Simulation summary

Crystal & Space group & System & Theory & Remark & Result & experiment \\
\hline
TiBiRu2O6 & R3 & - & PBE & - & crystal density 7.688 g/cc; mean nearest-neighbour (NN) spacing 2.027 Å; cell parameter a 5.218 Å; unit cell dimension c 15.25 Å; average Ru-site bond length (first coordination sphere) 2.105 Å & - \\
rock salt silver monobromide & Fm-3m, cubic & P = 6 GPa & r²SCAN & - & V/N 21.9 A^3/atom & AgBr (Fm-3m) at ambient pressure: volume 24.07 Å³/atom (diffraction) \\
KAs4O6Cl & P6/mmm, hexagonal & - & HSE06@PBE & - & calculated bandgap energy 4.39 eV & - \\
nickel hexathiohypodiphosphate (NiPS3) & C2/m, monoclinic & - & PBE+D3(BJ) & - & magnetic moment per atom 0.00 μB per atom & - \\
Zn2GeSiN4 & Pc, monoclinic & [001] axis strained uniaxially by +2% & PBEsol & - & m_h* (harmonic average over directions) 0.728 m_e; strain energy E_s 3.699 meV/atom; σ (uniaxial, tension positive) 5.677 GPa & - \\
Sr2Zr7O16 & R-3, rhombohedral & - & PBEsol & - & V/N 12.6 A^3/atom & - \\
Cu2PdSn & P21/m, monoclinic & under biaxial strain of -0.5% in the (001) plane & TPSS & - & density of states within about 0.2 eV of the Fermi energy 0.357 states/eV per atom & - \\
ordered CuS0.875Se0.125 & P3m1, trigonal & - & SevenNet-l3i5 (machine-learned potential) & without LO-TO splitting & ω_max(Γ) 314 cm⁻¹ & - \\